Calculated properties

Compound	Space group	System	Method	Remark	Magnetic moment [μB per atom]	experiment
Mo2Co3Ag	#187	at the lattice parameters of Mo2Co3Ni	r2SCAN	-	0.6	-
Eu3Mg2Cu2P4	P-3m1	on the lattice of Ba3Mg2Cu2P4	LDA	-	1.9	-
Mn2CuGe	#123	-	HSEsol	doubtful: it relaxed to a cell whose proportions differ from the given one's by over 8%	2.1	-
MnAl2	#123	-	rev-vdW-DF2	doubtful: the cell isn't fully relaxed	0.3	-
Co7Al	#225	-1.5% [001] uniaxial strain	PBEsol+SOC	-	1.3	-
ReFeB2	#38	-	SCAN	-	0.5	-
GdAsO4	I41/amd	+1.12% shear strain between [110] and [001]	PBEsol	-	1.2	-
CoC2N2S2	#12	-	SCAN+rVV10	-	0.4	-
CoPtCu2	C2/m	-	HSE06	-	0.5	-
Rb4RuO4	#12	+1.12% shear deformation between [100] and [010]	WC	-	0.2	-
HfVI6	#12	ε_biax = +0.75% in the (0001) plane	HSE06+D3(BJ)	-	0.0	-
MnMoCo2	#123	-	WC	-	0.3	-
NiCu	#166	-	HSE06	-	0.4	-
Nb3Ni	#223	at the lattice parameters of Nb3Pt	TM	-	0.0	-
cubic antiperovskite Mn3AgN	-	-	BEEF-vdW	not the ground state	2.0	-
LaCoNiAs2	#119	-2% [001] uniaxial strain	PBEsol	-	0.1	-
Mn2CoAl	#216	+1% [001] uniaxial strain	HLE17	-	2.1	unstrained Mn2CoAl (F-43m): saturation moment per atom = 0.4825 μB (polycrystal, spontaneous magnetisation from isotherms at 2 K up to 10 T)
Cs2NaLiMn2Te4	#21	-	PBEsol+SOC	not the ground state	1.0	-
CaMnF6	#148	ε_biax = +1.5% in the (0001) plane	WC	-	0.4	-
MnFePtGa	F-43m	on the lattice of MnFeNiGa	PBEsol+SOC	-	1.0	-
Heusler Co2FeSi	-	-	r2SCAN	-	1.5	saturation moment per atom = 1.492 μB (L2_1 Heusler, 5 K, SQUID magnetometry)
NiO (nickel monoxide)	#156	-	r2SCAN	-	1.0	-
Rb2VCl3F	Immm	+1.6% uniaxial strain along [001]	r2SCAN	not the ground state	0.4	-
LaMnFeSn2	#119	-	LAK	not the ground state	1.3	-
Mn2CoGe	#216	ε_biax = -3% in the (001) plane	HISS	doubtful: the run may have ended in a false, metastable or unconverged electronic or spin state	2.5	unstrained Mn2CoGe (F-43m): saturation moment per atom = 0.7475 μB (polycrystal, 5 K, SQUID)
PtMn	#221	-	r2SCAN-L	not the ground state	2.3	-
Co2HfV	#123	-	rev-vdW-DF2	-	0.8	-
Mn2CuMoO6	#146	-	r2SCAN	-	0.9	-
TiAu2	#139	ε_biax = -2.4% in the (100) plane	r2SCAN+D3(BJ)	-	0.2	-
Hf2CrN3	#71	ε_biax = +1.5% in the (001) plane	PBEsol	-	0.4	-
Ta3MnRh4	#139	-	PBEsol	-	0.3	-
V2HfWS8	Pmm2	on the lattice of V2TiWS8	PBEsol	-	0.1	-